MgHgMn₂Te₄ (R3m)
functional: hybrid DFT (HSE06)
remark: not the ground state
calculated band gap: 1.17 eV

ordered Hf₀.₅Ti₀.₅O₂ (P4̄2₁m), +0.8% isotropic strain within the (001) plane
functional: MS2
calculated band gap: 2.65 eV
expt.: Hf0.5Ti0.5O2 (orthorhombic, Pbcn): optical gap 3.42 eV (film, as deposited, indirect allowed transition, XPS Hf:Ti 0.48:0.52, optical absorption)

KCo₂Se₂ (I4/mmm)
functional: DFT (r2SCAN)
remark: doubtful: it relaxed to a cell whose proportions differ from the given one's by over 8%
calculated band gap: 0.00 eV

PbSnS₂ (Amm2), -1% isotropic strain within the (001) plane
functional: hybrid DFT (HSE06)
calculated band gap: 0.77 eV
expt.: unstrained PbSnS2 (Pnma): optical gap 1.05 eV

In₂SnS (I4̄2d), +4.5% isotropic strain within the (001) plane
functional: hybrid DFT (HSE06)
calculated band gap: 0.00 eV

YVO4 (I41/amd), +2% biaxial strain in the (100) plane, other dimensions held
functional: DFT (PBEsol)
calculated band gap: 2.82 eV
expt.: YVO4 (I41/amd): optical gap 3.78 eV (at an unstated temperature, by optical absorption, on a single crystal)

Nb₂C (P3̄m1), +2.25% (101̄0) biaxial strain, out-of-plane dimension fixed
functional: hybrid DFT (HSE06)
calculated band gap: 0.00 eV
expt.: unstrained NbC0.5 (alloy, orthorhombic): band gap 0 eV (a metal, no gap)

LiLa₂FeO₆ (R3̄), uniaxial [0001] strain of -1.5%
functional: hybrid DFT (HSE06)
remark: not the ground state
calculated band gap: 2.57 eV

PbCd2ZnSe4 (P1)
functional: DFT (LDA)
calculated band gap: 1.04 eV

NpB12 (Fm-3m)
functional: HISS
calculated band gap: 0.00 eV

TiCo (Pm3̄m), uniaxial [111] strain of -2.4%
functional: GW (G₀W₀@PBEsol)
calculated band gap: 0.00 eV
expt.: unstrained TiCo (Pm-3m): band gap 0 eV (a metal, no gap)

C₇H₇ClN₂O (P1̄)
functional: HSE06+D3(BJ)
calculated band gap: 3.76 eV

Cu₃AuS₂ (R32), uniaxial [0001] strain of +1.5%
functional: DFT (PBEsol)
calculated band gap: 0.98 eV

MnFe8Pt3Pd4 (P4mm), on the lattice of MnFe8Co3Pd4
functional: hybrid DFT (HSE06)
calculated band gap: 0.00 eV

Sr₂Ca₂MgCdP₄ (Cm)
functional: evGW0@PBEsol
calculated band gap: 2.06 eV

CuFeO2 (P63/mmc), spins up-up-down-down
functional: MN15-L
calculated band gap: 0.00 eV
expt.: CuFeO2 (R-3m): optical gap 1.47 eV (at an unstated temperature)